First-principles data

GaBaO2F (space group #123)
functional: DFT-LDA
a: 3.882 Å
unit-cell parameter c: 4.098 Å
density ρ: 6.938 g/cc
mean nearest-neighbour distance: 2.123 Å
mean bond length at the Ga site for 6-fold coordination: 1.977 Å

SrLaGaO4 (space group I4mm), (100) surface, 9.6 Å film
functional: GGA-PBEsol
mean nearest-neighbour distance: 2.094 Å
height difference between the highest and lowest nuclei in the film: 8.115 Å
shortest interatomic distance: 1.898 Å

RbGeCl3 (space group #11)
functional: GGA-PBE
remark: doubtful
hole effective mass (harmonic mean over directions): 1.840 m0

W4S5Se3 (space group Cm), Sb substituting for W (site 2 of 4), 12.5% Sb
functional: PBE+D3(BJ)
remark: doubtful: the moment doesn't fit the electron count, so bands are partly filled on this k-mesh
total magnetic moment per cell: 0.623 μ_B
maximum site-projected spin moment: 0.134 μ_B

AlBiS3 (space group #156), 2D sheet, layer count 3
functional: r2SCAN+D4
remark: doubtful: so small a gap may close between the k-points
calculated band gap E_g: 0.04 eV

wurtzite BN (11-20) surface, slab thickness = 3.8 Å
functional: DFT-LDA
calculated minimum direct energy gap: 2.611 eV
experimental value: BN (hexagonal (layered), P63/mmc): smallest direct gap 6.42 eV (film, 300 K, photocurrent excitation spectroscopy)

ordered Mg0.5Zn0.5O (space group #156), neutral V_O center (next to 4 Zn), supercell size: 32 atoms
functional: GGA-PBE
calculated widest DOS gap near the Fermi level E_F: 1.982 eV
calculated ε(lowest unoccupied) − ε(highest occupied): 1.982 eV
experimental value: Mg0.5Zn0.5O (alloy): band gap 4.5 eV (film, metastable solid solution)

YInSc8Ga2N12 (space group C2/m)
functional: GGA-PBEsol
ΔE_f: -1.47 eV atom⁻¹